DFT results

| formula | symmetry | functional | calculated band-gap energy [eV] | experimental value |
|---|---|---|---|---|
| cubic zirconia | Fm$\bar{3}$m, #225 | DFT-HSE06 | 5.00 | band gap = 5.8 eV (cubic fluorite, indirect) |
| Be$_5$ZnMg$_6$Si$_6$O$_{24}$ | P1, #1 | DFT-HSE06 | 6.53 | - |
| GaAlB2As4 | I-4 | DFT-HSE06 | 1.55 | - |
| Rb2WO2F4 | P-1 | DFT-r2SCAN | 4.60 | - |
| Be$_4$SiC$_3$ | P$\bar{4}$m2, #115 | DFT-HSE06 | 1.24 | - |
| double perovskite barium indium niobate | - | DFT-r2SCAN | 4.04 | - |
| Al$_2$SeO$_6$ | Pnnm, #58 | DFT-r2SCAN | 3.47 | - |
| zinc cobaltite | R3m, #160 | DFT-HSE06 | 1.47 | ZnCo2O4 (Fd-3m): optical gap = 2.26 eV (film, optical transmission) |